Calculated properties

hexagonal AlNiTb in P-62m was studied in r²SCAN, where its volume equals 18 Å³/atom. When AlNiTb (P-62m) is measured, the volume is 18.21 Å³/atom (diffraction).
Ta5Ni6Sn6 in Cm was studied in r²SCAN, where its volume equals 18 Å³/atom.
orthorhombic lead hafnate in Ima2 was studied in r²SCAN, where its volume equals 14 Å³/atom. Experimentally, PbHfO3 (Pbam) has a volume of 13.97 Å³/atom (diffraction).
orthorhombic ZrGeSb in Pnma was studied in PBEsol, where its volume equals 21 Å³/atom.
tetragonal Al2CuPt4Co in P4/mmm was studied in r²SCAN, where its volume equals 14 Å³/atom.
Within r²SCAN, rhombohedral AcRbS2 in R-3m is found to have a volume of 33 Å³/atom.
monoclinic VNbCs2O6 in P2_1/m was studied in r²SCAN+rVV10, where its volume equals 19 Å³/atom.
monoclinic ordered Zr0.5Ti0.5Se2 in P2/m was studied in optB86b-vdW, where its volume equals 23 Å³/atom. Measurements on it find a volume of 23.13 Å³/atom (diffraction).
Within r²SCAN+rVV10, CsSiN2H in Pca21 is found to have a volume of 14 Å³/atom.
Within r²SCAN, C40 Sn2Hf is found to have a volume of 22 Å³/atom.
rhombohedral strontium titanate in R-3c was studied in r²SCAN+rVV10, where its volume equals 12 Å³/atom. When SrTiO3 (Pm-3m) is measured, the volume is 11.91 Å³/atom (diffraction).
triclinic LiAuI4O12 in P-1 was studied in r²SCAN, where its volume equals 15 Å³/atom.